DFT results

Fe2NiPtN (No. 123) by r2SCAN meta-GGA → modulus of elasticity in shear 68.3 GPa, elastic modulus 186 GPa, lateral contraction ratio ν 0.36, density 11.2 g/cm^3, bulk modulus B 219 GPa, universal anisotropy index A^U 2.5
SrIn$_{6}$Ga$_{2}$ (P4/mmm, no. 123) by r2SCAN meta-GGA → modulus of elasticity in shear 7.2 GPa, elastic modulus 20.5 GPa, lateral contraction ratio ν 0.42, density 6.61 g/cm^3, bulk modulus B 42.7 GPa, universal anisotropy index A^U 3.3
beta′-AgZn (Pm-3m, no. 221) by r2SCAN meta-GGA → modulus of elasticity in shear 26.2 GPa, elastic modulus 72.8 GPa, lateral contraction ratio ν 0.39, density 9.29 g/cm^3, bulk modulus B 109 GPa, universal anisotropy index A^U 11
NpGa4 (Imma) by r2SCAN meta-GGA → modulus of elasticity in shear 49.6 GPa, elastic modulus 123 GPa, lateral contraction ratio ν 0.24, density 9.05 g/cm^3, bulk modulus B 77.8 GPa, universal anisotropy index A^U 0.17
Sr3CaSe4 (P4/mmm) by r2SCAN+rVV10 → modulus of elasticity in shear 32.0 GPa, elastic modulus 78.6 GPa, lateral contraction ratio ν 0.23, density 4.38 g/cm^3, bulk modulus B 48.1 GPa, universal anisotropy index A^U 0.62
Tl$_{2}$Se$_{3}$ (C2/c, no. 15) by r2SCAN+rVV10 → modulus of elasticity in shear 8.2 GPa, elastic modulus 22.5 GPa, lateral contraction ratio ν 0.37, density 7.78 g/cm^3, bulk modulus B 27.5 GPa, universal anisotropy index A^U 4.5
Mg$_{2}$Pt$_{4}$Cu$_{2}$B (I4/mmm, no. 139) by r2SCAN meta-GGA → modulus of elasticity in shear 50.0 GPa, elastic modulus 137 GPa, lateral contraction ratio ν 0.37, density 12.8 g/cm^3, bulk modulus B 172 GPa, universal anisotropy index A^U 1.4
Ba2Zn2GeSi (P-6m2) by r2SCAN meta-GGA → modulus of elasticity in shear 33.9 GPa, elastic modulus 82.0 GPa, lateral contraction ratio ν 0.21, density 5.14 g/cm^3, bulk modulus B 46.8 GPa, universal anisotropy index A^U 0.11
La5Sn3 (I4/mcm) by r2SCAN meta-GGA → modulus of elasticity in shear 17.7 GPa, elastic modulus 46.9 GPa, lateral contraction ratio ν 0.33, density 6.53 g/cm^3, bulk modulus B 43.8 GPa, universal anisotropy index A^U 1.4
La$_{2}$PtGe (P2$_{1}$/m, no. 11) by r2SCAN meta-GGA → modulus of elasticity in shear 27.0 GPa, elastic modulus 72.0 GPa, lateral contraction ratio ν 0.33, density 8.46 g/cm^3, bulk modulus B 70.4 GPa, universal anisotropy index A^U 0.42
NiCoS4 (P21/c) by r2SCAN meta-GGA → modulus of elasticity in shear 70.1 GPa, elastic modulus 171 GPa, lateral contraction ratio ν 0.22, density 4.63 g/cm^3, bulk modulus B 103 GPa, universal anisotropy index A^U 0.13
Lu(OH)$_{2}$Cl (P2$_{1}$/m, no. 11) by r2SCAN+rVV10 → modulus of elasticity in shear 36.6 GPa, elastic modulus 92.4 GPa, lateral contraction ratio ν 0.26, density 6.02 g/cm^3, bulk modulus B 61.1 GPa, universal anisotropy index A^U 1.4
GeTe (Pnma, no. 62) by r2SCAN+rVV10 → modulus of elasticity in shear 14.0 GPa, elastic modulus 35.5 GPa, lateral contraction ratio ν 0.27, density 5.86 g/cm^3, bulk modulus B 22.6 GPa, universal anisotropy index A^U 4.6 [observed: GeTe (R3m): shear modulus 20 GPa (resonant ultrasound spectroscopy at room temperature), Young's modulus 50.9 GPa (resonant ultrasound spectroscopy at room temperature), density 6.14 g/cm³; GeTe (rhombohedral, R3m): Poisson's ratio 0.25 (ceramic, 300 K, derived from ultrasonic sound velocities), bulk modulus 38.7 GPa (ceramic, 300 K, derived from ultrasonic sound velocities)]
Co$_{8}$Si (I4/mmm, no. 139) by r2SCAN meta-GGA → modulus of elasticity in shear 88.2 GPa, elastic modulus 231 GPa, lateral contraction ratio ν 0.31, density 8.50 g/cm^3, bulk modulus B 203 GPa, universal anisotropy index A^U 2.4
CH8BeF4LiNO (P21/c) by r2SCAN+rVV10 → modulus of elasticity in shear 10.4 GPa, elastic modulus 26.8 GPa, lateral contraction ratio ν 0.29, density 1.68 g/cm^3, bulk modulus B 20.1 GPa, universal anisotropy index A^U 0.81
FeCoRh4Ga2 (P4/mmm) by r2SCAN meta-GGA → modulus of elasticity in shear 103 GPa, elastic modulus 267 GPa, lateral contraction ratio ν 0.30, density 10.4 g/cm^3, bulk modulus B 219 GPa, universal anisotropy index A^U 0.20
Ba$_{2}$Ni(OH)$_{6}$ (P2$_{1}$/c, no. 14) by r2SCAN+U → modulus of elasticity in shear 18.8 GPa, elastic modulus 49.2 GPa, lateral contraction ratio ν 0.31, density 4.57 g/cm^3, bulk modulus B 42.9 GPa, universal anisotropy index A^U 2.4
BaAuInGe$_{2}$ (I4mm, no. 107) by r2SCAN meta-GGA → modulus of elasticity in shear 28.6 GPa, elastic modulus 74.6 GPa, lateral contraction ratio ν 0.30, density 8.00 g/cm^3, bulk modulus B 62.9 GPa, universal anisotropy index A^U 0.16
Sc$_{4}$Mg$_{3}$Ag (P4/mmm, no. 123) by r2SCAN meta-GGA → modulus of elasticity in shear 31.0 GPa, elastic modulus 78.9 GPa, lateral contraction ratio ν 0.27, density 3.35 g/cm^3, bulk modulus B 57.7 GPa, universal anisotropy index A^U 2.9
Tb$_{7}$RhI$_{12}$ (R-3, no. 148) by r2SCAN+rVV10 → modulus of elasticity in shear 13.6 GPa, elastic modulus 33.2 GPa, lateral contraction ratio ν 0.22, density 6.16 g/cm^3, bulk modulus B 19.0 GPa, universal anisotropy index A^U 0.43
Zr$_{4}$Co$_{2}$N (Fd-3m, no. 227) by r2SCAN meta-GGA → modulus of elasticity in shear 80.5 GPa, elastic modulus 206 GPa, lateral contraction ratio ν 0.28, density 7.33 g/cm^3, bulk modulus B 153 GPa, universal anisotropy index A^U 0.00
Ba$_{2}$SiSe$_{2}$S$_{2}$ (P2$_{1}$/m, no. 11) by r2SCAN+rVV10 → modulus of elasticity in shear 19.2 GPa, elastic modulus 48.7 GPa, lateral contraction ratio ν 0.27, density 4.39 g/cm^3, bulk modulus B 34.3 GPa, universal anisotropy index A^U 0.84
V$_{12}$IrGe$_{3}$ (Pmmm, no. 47) by r2SCAN meta-GGA → modulus of elasticity in shear 92.7 GPa, elastic modulus 242 GPa, lateral contraction ratio ν 0.31, density 7.97 g/cm^3, bulk modulus B 211 GPa, universal anisotropy index A^U 0.11
PtO (P42/mmc) by r2SCAN meta-GGA → modulus of elasticity in shear 45.3 GPa, elastic modulus 127 GPa, lateral contraction ratio ν 0.40, density 13.6 g/cm^3, bulk modulus B 205 GPa, universal anisotropy index A^U 1.4 [observed: density 14.1 g/cm³]
Sc$_{5}$Pd$_{4}$Ga (P4/mmm, no. 123) by r2SCAN meta-GGA → modulus of elasticity in shear 41.5 GPa, elastic modulus 111 GPa, lateral contraction ratio ν 0.34, density 6.63 g/cm^3, bulk modulus B 113 GPa, universal anisotropy index A^U 0.19
Ba$_{3}$Pt$_{7}$Cu$_{2}$ (R-3m, no. 166) by r2SCAN meta-GGA → modulus of elasticity in shear 47.4 GPa, elastic modulus 126 GPa, lateral contraction ratio ν 0.33, density 13.4 g/cm^3, bulk modulus B 124 GPa, universal anisotropy index A^U 0.08
SrPt$_{2}$GaSi (P4/nmm, no. 129) by r2SCAN meta-GGA → modulus of elasticity in shear 30.1 GPa, elastic modulus 83.2 GPa, lateral contraction ratio ν 0.38, density 10.1 g/cm^3, bulk modulus B 118 GPa, universal anisotropy index A^U 1.4
Sc$_{4}$MgZn (P4/mmm, no. 123) by r2SCAN meta-GGA → modulus of elasticity in shear 36.4 GPa, elastic modulus 90.4 GPa, lateral contraction ratio ν 0.24, density 3.32 g/cm^3, bulk modulus B 58.6 GPa, universal anisotropy index A^U 1.9
Ba$_{2}$(NO$_{3}$)(OH)$_{3}$ (P-62m, no. 189) by r2SCAN meta-GGA → modulus of elasticity in shear 15.8 GPa, elastic modulus 42.7 GPa, lateral contraction ratio ν 0.36, density 4.05 g/cm^3, bulk modulus B 49.2 GPa, universal anisotropy index A^U 0.92
TiTaAu (P4/nmm, no. 129) by r2SCAN meta-GGA → modulus of elasticity in shear 64.0 GPa, elastic modulus 170 GPa, lateral contraction ratio ν 0.33, density 13.7 g/cm^3, bulk modulus B 169 GPa, universal anisotropy index A^U 0.61
ThAu$_{2}$Si$_{2}$ (I4/mmm, no. 139) by r2SCAN meta-GGA → modulus of elasticity in shear 51.5 GPa, elastic modulus 137 GPa, lateral contraction ratio ν 0.33, density 11.8 g/cm^3, bulk modulus B 135 GPa, universal anisotropy index A^U 0.71
NiPt (Pmma, no. 51) by r2SCAN meta-GGA → modulus of elasticity in shear 55.9 GPa, elastic modulus 155 GPa, lateral contraction ratio ν 0.38, density 16 g/cm^3, bulk modulus B 219 GPa, universal anisotropy index A^U 8.2